intermetallic Ta₃RuRh₂ (space group Imma, #74) | r²SCAN | volume: 15.7 Å³/atom
CsRb₂AuO₂ (cesium rubidium gold oxide) (space group Pnma, #62) | r²SCAN+rVV10 | volume: 25.3 Å³/atom
YSi2 (space group C2/m) | r²SCAN | volume: 19.8 Å³/atom; vs experiment: YSi2 (P6/mmm): volume = 17.53 Å³/atom (diffraction)
MgIr₆Si₄ (magnesium iridium silicide) (space group P-6m2, #187) | r²SCAN | volume: 14.4 Å³/atom
C₁₄H₁₀AgN₅O₃S₂ (space group P2/c, #13) | r²SCAN+rVV10 | volume: 10.6 Å³/atom
Ca₂BrCl₃ (space group C2/m, #12) | r²SCAN+rVV10 | volume: 28.2 Å³/atom
SrAg₂AlSe₄ (strontium silver aluminum selenide) (space group I222, #23) | r²SCAN+rVV10 | volume: 24.2 Å³/atom
LaScSe2 (space group R-3m) | r²SCAN | volume: 24.1 Å³/atom
intermetallic YTi₆Sn₄ (space group R-3m, #166) | r²SCAN | volume: 20.2 Å³/atom
intermetallic Mg₈Rh₂In (space group C2/m, #12) | r²SCAN | volume: 20.7 Å³/atom
intermetallic ZrTiPd₆ (space group P4/mmm, #123) | r²SCAN | volume: 15.4 Å³/atom
Cs2ZnTeS (space group P21/m) | r²SCAN+rVV10 | volume: 39.5 Å³/atom
La2Pt3AuZn4 (space group P-4m2) | r²SCAN | volume: 19.6 Å³/atom
MgInGe (magnesium indium germanide) (space group P-62m, #189) | r²SCAN | volume: 21.6 Å³/atom
Rb3AcBi2O6 (space group P-3m1) | r²SCAN | volume: 22.9 Å³/atom
SrAu₂SiSe₄ (space group I222, #23) | r²SCAN+rVV10 | volume: 25.9 Å³/atom
Ba2Ga3Si (space group P-6m2) | r²SCAN | volume: 27.8 Å³/atom
CuMgMn₃O₈ (copper magnesium manganese oxide) (space group Cm, #8) | r²SCAN+U | volume: 10.8 Å³/atom
Rb3BiCl6 (space group P21/c) | r²SCAN+rVV10 | volume: 33.8 Å³/atom
BaHAsO₄·H₂O (space group Pbca, #61) | r²SCAN | volume: 12.5 Å³/atom; vs experiment: volume = 12.45 Å³/atom (diffraction)
Ni₈AlB₂ (nickel aluminum boride) (space group C2/m, #12) | r²SCAN | volume: 9.9 Å³/atom
LiCu3MnSe4 (space group P-43m) | r²SCAN | volume: 20.3 Å³/atom
intermetallic Cu₂AgAu (space group P4/mmm, #123) | r²SCAN | volume: 14.4 Å³/atom
SrNi₃P₃ (strontium nickel phosphide) (space group Pm-3n, #223) | r²SCAN | volume: 16.8 Å³/atom
intermetallic Zr₃Au₂Al₇ (space group R-3m, #166) | r²SCAN | volume: 17.4 Å³/atom
BiNiTe (bismuth nickel telluride) (space group P2₁3, #198) | r²SCAN | volume: 22.6 Å³/atom
intermetallic CuAu₄Zn₂Al (space group R-3m, #166) | r²SCAN | volume: 15.4 Å³/atom
FeSe₂O₅ (space group C2/c, #15) | r²SCAN+U | volume: 13.8 Å³/atom
C₂H₈Cl₂N₄NiS₂ (space group Cc, #9) | r²SCAN+rVV10 | volume: 12.3 Å³/atom; vs experiment: volume = 13.37 Å³/atom (100 K, diffraction)
intermetallic PdCu₃Au₃ (space group R-3, #148) | r²SCAN | volume: 14.7 Å³/atom
Ca2ZrTiN4 (space group P2/m) | r²SCAN | volume: 12.4 Å³/atom
CaYPt4In2 (space group P-6m2) | r²SCAN | volume: 20.3 Å³/atom